Simulation summary

Crystal, Space group, Theory, Result, measured
Fe3Rh4Si, I4/mmm, r2SCAN meta-GGA, field gradient Vzz (Rh) -2.38 ×10²¹ V/m²; field gradient's asymmetry (Rh) 0.16; field gradient Vzz (Si) 0.00 ×10²¹ V/m², -
Mg4Pd2Zn, P4/mmm, r2SCAN meta-GGA, nearest neighbours (Mg–Pd) 2.71 Å; nearest neighbours (Mg–Zn) 2.77 Å, -
hexagonal niobium disilicide, -, r2SCAN meta-GGA, unscreened plasma energy of free electrons 3.44 eV; least unscreened plasma energy over polarisations 3.10 eV; lowest plasmon 20.62 eV; sunlight absorbed by an opaque piece 50 %; daylight through a 10 nm film 17 %; width of hyperbolic range 0.00 eV, plasma energy = 2.3 eV (Drude fit to optical constants)
Gd5Tc2O12, C2/m, r2SCAN meta-GGA, mean Bader basin volume (Gd) 14.6 Å³; mean Bader basin volume (Tc) 9.8 Å³; mean Bader basin volume (O) 13.7 Å³, -